Crystal & Space group & Method & Result & experiment \\
\hline
Cs2Te3 & Cmc21 & HSE06 hybrid DFT & theoretical smallest direct gap 1.31 eV & - \\
FeCo2Ni2Al3 & Pn-3m & r2SCAN meta-GGA & ΔH_f -0.5 eV atom⁻¹ & - \\
NiCo3S4 & C2 & r2SCAN meta-GGA & density ρ 4.34 g/cm3; crystal binding energy relative to isolated atoms 4.31 eV atom⁻¹ & - \\
MgPtGa2 & Cmcm & r2SCAN meta-GGA & shear modulus 27 GPa; modulus of elasticity 74 GPa & - \\
Na2LiSb & P6_3/mmc & the RPA on formation and cohesion (on PBEsol's orbitals) & E_f (RPA) -0.61 eV atom⁻¹; cohesive energy E_coh from ACFDT-RPA 2.16 eV atom⁻¹ & - \\
YbPt2 & P6/mmm & r2SCAN meta-GGA & V/N 21 A^3/atom & YbPt2 (Fd-3m): volume = 16.75 Å³/atom (diffraction) \\
NaMo2O4 & P-1 & r2SCAN+U & ΔH_f -1.9 eV atom⁻¹ & - \\
Li2SrCrN3 & Pbca & r2SCAN meta-GGA & density ρ 3.72 g/cm3; formation energy with respect to competing phases -7 meV/atom; crystal binding energy relative to isolated atoms 4.19 eV atom⁻¹ & - \\
AuCrS2 & R-3m & r2SCAN meta-GGA & density ρ 6.74 g/cm3; formation energy with respect to competing phases -62 meV/atom; crystal binding energy relative to isolated atoms 3.96 eV atom⁻¹ & - \\
EuRhCu4 & P-6m2 & r2SCAN meta-GGA & shear modulus 48 GPa; modulus of elasticity 128 GPa & - \\
EuMg2Pd & Cmcm & DFT (PBE) & largest local moment 6.76 μB; magnetisation μ_0M 0.00 T; Fermi-level spin polarization magnitude 0.0 %; energy by which FM order is favored over the best competing order -6 meV per magnetic atom & - \\
skutterudite BaFe4Sb12 & - & r2SCAN meta-GGA & ΔH_f -0.1 eV atom⁻¹ & - \\
Ba3Zr4SnO12 & R3m & r2SCAN meta-GGA & V/N 15 A^3/atom & - \\
aluminum arsenate & P2_12_12 & r2SCAN meta-GGA & ΔH_f -2.1 eV atom⁻¹ & AlAsO4 (P3121): formation enthalpy = -1431.1 kJ/mol, or -2.4721 eV/atom (298.15 K) \\
SrMo2O7 & C2/c & r2SCAN meta-GGA & V/N 18 A^3/atom & - \\
rhombohedral LaGaO3 & R-3c & r2SCAN+rVV10 & magnetic moment 0.0 μ_B/atom & - \\